{"compound": "Al10MoNb", "space_group": "P312", "method": "PET-OMat-S (machine-learned potential)", "volume [Å³/atom]": 15.8}
{"compound": "ScLiK2I2Br4", "space_group": "I4/m", "system": "-0.75% equibiaxial strain in (110)", "method": "PBEsol", "volume [Å³/atom]": 30.6}
{"compound": "Ag4La", "space_group": "I4/mmm", "method": "PET-OMat-S (machine-learned potential)", "volume [Å³/atom]": 22.4}
{"compound": "CuNiTe", "space_group": "F-43m", "method": "r²SCAN", "volume [Å³/atom]": 16.5}
{"compound": "Zn6CuMn", "space_group": "P4/mmm", "system": "-2% equibiaxial strain in (001)", "method": "r²SCAN", "volume [Å³/atom]": 13.6}
{"compound": "Cs2RbTlCl4", "space_group": "I4/mmm", "system": "+1% uniaxial strain along [001]", "method": "PET-OMAD-S (machine-learned potential)", "volume [Å³/atom]": 37.5}
{"compound": "ZnBa2O3", "space_group": "Immm", "method": "r²SCAN", "volume [Å³/atom]": 17.0, "lab value": "ZnBa2O3 (C2/c): volume 17.36 Å³/atom (diffraction)"}
{"compound": "Fr3HCl2", "space_group": "P-3m1", "method": "PBEsol", "volume [Å³/atom]": 40.1}
{"compound": "AgScS2", "space_group": "P-42_1m", "method": "LDA", "volume [Å³/atom]": 17.9}
{"compound": "PtSrSb", "space_group": "P-6m2", "method": "SCAN", "volume [Å³/atom]": 26.3}
{"compound": "ordered Mg0.25Zn0.75Te", "space_group": "R3m", "method": "vdW-DF-cx+U", "volume [Å³/atom]": 29.3}
{"compound": "GaIn2Cu3Te6", "space_group": "Cm", "method": "r²SCAN", "volume [Å³/atom]": 29.3}
{"compound": "ZnO", "space_group": "R3m", "method": "PBEsol+D3", "volume [Å³/atom]": 11.6, "lab value": "ZnO (P63mc): volume 11.90 Å³/atom (298 K, diffraction)"}
{"compound": "CuFr5O2Te", "space_group": "P4/mmm", "system": "-3% equibiaxial strain in (110)", "method": "r²SCAN", "volume [Å³/atom]": 39.1}
{"compound": "IrSb3", "space_group": "Im-3", "system": "-1.6% biaxial strain in the (111) plane", "method": "SOGGA", "volume [Å³/atom]": 24.2, "lab value": "unstrained IrSb3 (Im-3): volume 24.73 Å³/atom (diffraction)"}
{"compound": "VAu2", "space_group": "I4/mmm", "method": "HSE06", "remark": "not the ground state", "volume [Å³/atom]": 17.2, "lab value": "VAu2 (Cmcm): volume 15.93 Å³/atom (diffraction)"}
{"compound": "AgTa2", "space_group": "P4/nmm", "method": "MACE-MPA-0 (machine-learned potential)", "volume [Å³/atom]": 18.0}
{"compound": "AgTlGeF6", "space_group": "P312", "method": "BLYP", "volume [Å³/atom]": 19.6}
{"compound": "ZrVBi", "space_group": "I4/mmm", "method": "SevenNet-l3i5 (machine-learned potential)", "volume [Å³/atom]": 22.0}
{"compound": "ZrBi2ZnO6", "space_group": "R3", "method": "TM", "volume [Å³/atom]": 13.6}
{"compound": "rock-salt indium(III) phosphide", "space_group": "Fm-3m", "system": "under uniaxial strain of -0.75% in the [111] direction", "method": "PET-OMat-S (machine-learned potential)", "volume [Å³/atom]": 21.2, "lab value": "unstrained InP (F-43m): volume 25.41 Å³/atom (diffraction)"}
{"compound": "AlCuNi", "space_group": "Cmcm", "method": "PET-OMat-S (machine-learned potential)", "volume [Å³/atom]": 12.0}
{"compound": "CaGe4O9", "space_group": "C2", "method": "PBEsol", "volume [Å³/atom]": 12.1}
{"compound": "RhKO2", "space_group": "R-3m", "method": "LAK", "volume [Å³/atom]": 13.1}
{"compound": "rucklidgeite (PbBi2Te4)", "space_group": "R-3m", "method": "rVV10", "volume [Å³/atom]": 36.1}
{"compound": "ordered Cd0.75Zn0.25Te0.75S0.25", "space_group": "Pmm2", "system": "under uniaxial strain of -2% in the [001] direction", "method": "PBEsol", "volume [Å³/atom]": 29.7}
{"compound": "TiSc2N2", "space_group": "R-3m", "method": "PBEsol", "volume [Å³/atom]": 12.9}
{"compound": "TaNaN2", "space_group": "R-3m", "method": "r²SCAN", "volume [Å³/atom]": 11.9}
{"compound": "SnPb2Mg2S5", "space_group": "R3m", "system": "at a pressure of 3 GPa", "method": "r2SCANh", "volume [Å³/atom]": 21.6}
{"compound": "Al2InN3", "space_group": "P3m1", "system": "+1.5% equibiaxial strain in (10-10)", "method": "PBEsol", "volume [Å³/atom]": 12.3}
{"compound": "ordered AlAs0.5P0.5", "space_group": "P-4m2", "method": "LDA", "volume [Å³/atom]": 21.1}
{"compound": "NaO", "space_group": "P63/mmc", "system": "at 1.5 GPa", "method": "r²SCAN", "volume [Å³/atom]": 11.9, "lab value": "NaO (P-62m) at ambient pressure: volume 12.40 Å³/atom (diffraction)"}